compound	symmetry	system	functional	remark	result	experimental value
ZrBaO₃	R-3m, #166	Bi substitutional on Zr, biaxial ε_∥ = -2% on (111), 14.3% Bi	r²SCAN	-	total spin moment m_s of the cell 1 μ_B; max. atomic spin moment m_s 0.166 μ_B	-
In₃TeSeS	Cm, #8	freestanding sheet, N = 2 layers	LDA	-	ionization potential (IP) 5.60 eV	-
Hf3Ta2C5	Immm	-	PET-OMat-S (machine-learned potential)	-	bulk modulus K 261 GPa	-
HfO₂	-	(100)-cut slab, thickness ≈ 12 Å	r²SCAN	-	ionization potential (IP) 8.02 eV	-
ordered AlP₀.₅As₀.₅	R3m, #160	+1% biaxial epitaxial strain on (0001), i.e. {111} referred to the cubic parent cell	PBEsol	-	a-axis lattice constant 3.981 Å; unit-cell edge length c 19.21 Å	-
D022 Al₃Ti	-	(100) face, 5.7 Å thick	PBEsol	-	surface energy 1.98 J m-2	-
LiLaVO4	P4/nmm	-	PBE	-	volume 12.0 Å^3/atom	-
Al₂CuO₄	Fd-3m, #227	-	PBEsol	-	max. atomic spin moment m_s 0.635 μ_B	-
Ga₂NAs	P3m1, #156	neutral native As interstitial, 36-atom supercell, referenced to the pure elements	SevenNet-l3i5 (machine-learned potential)	doubtful	defect formation energy 0.69 eV	-
Cd₄Zn₄S₄Se₃Te	Pm, #6	-	PBEsol	doubtful: it includes the strain energy of another functional's geometry	formation enthalpy -0.58 eV atom⁻¹	-
L12 Fe3Pt	Pm-3m	(111) surface, 6.5 Å film	r²SCAN	-	DOS near E_F (about ±0.2 eV) 1.098 states/eV per atom; spin polarisation near the Fermi level -79.18 %; max. atomic spin moment m_s 3.111 μ_B	-
perovskite ZnKF₃	-	neutral K-site vacancy, supercell of 35 atoms	r²SCAN+D3(BJ)	doubtful	total spin moment m_s of the cell 1 μ_B	-
Al₄GaYN₆	Cm, #8	-	PBE	-	a-axis lattice constant 17.07 Å; unit-cell parameter b 3.245 Å; unit-cell edge length c 5.177 Å	-
In2GaPAs2	P3m1	Si substituting for In (next to 3 As and 1 P), 1 in 8	PBE	-	a-axis lattice constant 4.203 Å; unit-cell edge length c 10.27 Å; average distance from the dopant site to its 4 nearest neighbors 2.400 Å; volumetric strain based on volume per atom -1.722 %	-
Si₂CN₄	Aea2, #41	(100) face, 5.5 Å thick	HSE06@PBE	-	electron affinity 2.36 eV	-
ordered SnS₁.₅Se₀.₅	P2₁/m, #11	-	PBE+D3(BJ)	-	volume 23.4 Å^3/atom	-
CuCoGeSi	Pmc2₁, #26	-	PBEsol	without LO-TO splitting	highest Γ-point phonon frequency 384 cm^-1	-
In2GaSe3	Cm	sheet, 1 layer	HSE06@PBE	-	calculated direct band gap 2.433 eV	-
InGaAlN3	P21	-	LDA	-	formation enthalpy -0.90 eV atom⁻¹	-
Ge₂SiC	P3m1, #156	neutral Ge-site vacancy (next to 3 Ge and 1 Si), supercell of 32 atoms	PBEsol	-	mean outward displacement of first-shell atoms from the defect site -0.451 Å; largest displacement of a host atom 0.485 Å	-
Cd₅SSe₂Te₂	R3m, #160	(11-20) face, 4.5 Å thick	PBE	-	surface energy 0.17 J m-2	-
InGaAlBSb4	Cm	(010) surface, 8.5 Å film	PBE	-	ionization potential (IP) 4.78 eV	-
MgZnO2	P3m1	(11-20) surface, 8.2 Å film	revPBE	-	ionization potential (IP) 5.62 eV	-
NaLi2Bi3S6	C2/m	-	optB88-vdW	-	effective mass of electrons 0.26 m0	-
In₂S₂Se	C2, #5	(100) face, 19.8 Å thick	PET-OMat-S (machine-learned potential)	-	surface energy 0.22 J m-2	-
ReW	-	(010)-cut slab, ~9 Å thick ({110} of the parent cubic lattice), outermost Re replaced by Ru	PBEsol	-	E_vac − E_F 5.20 eV	-
ordered Ga₀.₂₅Al₀.₇₅N	P3m1, #156	ε_biaxial = +3%, strain plane (0001)	HSE06@PBE	-	calculated largest gap near E_F 4.272 eV; calculated energy gap between occupied and unoccupied states 4.272 eV	Ga0.25Al0.75N (alloy, wurtzite, P63mc): band gap 5.25 eV (film, 300 K, deep-UV photoluminescence)
Ge3Si3N8	R-3m	S substituting for N (next to 3 Ge and 1 Si), 1 in 16	PBE	-	substitution energy 3.74 eV	-
In3PAs2	Pmm2	Se substituting for P, 1 in 4	r²SCAN	-	a-axis lattice constant 4.291 Å; unit-cell parameter b 13.00 Å; unit-cell edge length c 6.072 Å; average distance from the dopant site to its 4 nearest neighbors 2.751 Å; volumetric strain based on volume per atom 2.503 %	-
In₂Zn₂CdO₆	R3m, #160	neutral Zn-on-In antisite defect (5-fold site), supercell of 44 atoms	optB88-vdW	-	total spin moment m_s of the cell 0.996 μ_B; max. atomic spin moment m_s 0.385 μ_B	-
chalcopyrite AlAgS₂	I-42d, #122	-	PBEsol	-	formation enthalpy -0.76 eV atom⁻¹	-
YCuZn2	Fm-3m	-	PBEsol	doubtful: the cell and its end members may not have kept one structure	mixing energy relative to YZn and CuZn in the Pm-3m structure 2.909 meV per atom	-